Calculations on ferroelectric orthorhombic hafnium dioxide (biaxially strained by -0.75% in the (001) plane) with DFT (PBE) yield a calculated smallest direct gap of 4.704 eV. When unstrained HfO2 (monoclinic, P21/c) is measured, the smallest direct gap is 5.61 eV (powder, 300 K, diffuse reflectance).
Calculations on PtS2 (P-3m1) with DFT-LDA yield a G_VRH of 62.41 GPa, a Young's modulus (Voigt–Reuss–Hill average) of 150.8 GPa, an elastic stiffness c11 of 264.4 GPa, an elastic stiffness c12 of 81.76 GPa, an elastic stiffness c13 of 48.54 GPa and an elastic stiffness c33 of 69.28 GPa.
With DFT (r2SCAN), we obtain for CoSO4 (Cmcm) a lowest Γ-point phonon frequency excluding acoustic modes (imaginary reported as negative) of 114.3 1/cm.
With DFT (PBE), we obtain for the Ti-Nb-Ru compound TiNbRu2 (P4/mmm) an atomic volume of 15 A^3/atom.
With DFT (PBE), we obtain for FeCo3 (P4/mmm) a magnetization M of 1.9 μB per atom.
Calculations on ordered Sc0.5Ga0.5BN2 (P-42m) (under uniaxial strain of +1.6% in the [110] direction) with DFT (PBE) yield a mh* (harmonic average over directions) of 1.262 mₑ.
Calculations on spinel cadmium aluminate with WC yield a calculated smallest direct gap of 2.566 eV.
Calculations on Li2TaNbO6 (R3) with DFT (PBEsol) yield a calculated smallest direct gap of 3.526 eV.